DFT results

compound & space group & case & theory & remark & result & experiment \\
\hline
ScCu2AlO4 & #164 & - & DFT-PBEsol & - & calculated E_g^dir 2.192 eV & - \\
LaScAl2O6 & Imm2 & - & SevenNet-l3i5 (machine-learned potential) & - & enthalpy of formation -3.21 eV atom⁻¹ & - \\
TaGeSi & #107 & under uniaxial strain of +2% in the [110] direction & DFT-r2SCAN & - & average volume per atom 15.5 Å³/atom & - \\
rutile titanium dioxide & #136 & under uniaxial strain of +1% in the [001] direction & DFT-PBEsol & without LO-TO splitting & highest-frequency Γ mode without LO–TO splitting 792 cm-1 & unstrained TiO2 (rutile, P42/mnm): highest zone-centre phonon 826 cm⁻¹ (Raman-active B2g mode) \\
SnGe2Si3N8 & Pm & +2.4% biaxial strain in the (010) plane, other dimensions held & DFT-r2SCAN & - & E_strained − E_unstrained 18.59 meV per atom; mean in-plane stress (negative in compression) 10.15 GPa & - \\
L10 NiFe & - & under uniaxial strain of -0.8% in the [001] direction & DFT-PBEsol & - & softest optical mode frequency at q = 0 (negative if unstable) 215.3 cm-1 & - \\
ZrSnSe4 & - & sheet & PW91 & - & E_vac − E_F 5.85 eV & - \\
Ga2AlN3 & #186 & - & WC & doubtful: it includes the strain energy of another functional's geometry & total energy minus that of the P3m1 configuration in which 33% of pairs are unlike 0.007 meV per atom & - \\
CdZn7O8 & #38 & at the lattice parameters of MgZn7O8 & DFT-PBEsol & - & hole effective mass (harmonic mean over directions) 0.276 m₀ & - \\
B11 TiAg & - & - & DFT-r2SCAN & - & average volume per atom 17.1 Å³/atom & TiAg (P4/mmm): volume 17.17 Å³/atom (diffraction) \\
Pb4Mg4S7Se & #8 & (100)-plane biaxial strain: +0.5% & DFT-PBEsol & - & longest Mg bond length in the first coordination shell 2.638 Å; strain along the (100) plane normal -0.511 % & - \\
HfO2 (hafnium oxide) & #137 & (001)-plane biaxial strain: +1.5% & DFT-PBE & - & average electron effective mass 0.79 m₀ & - \\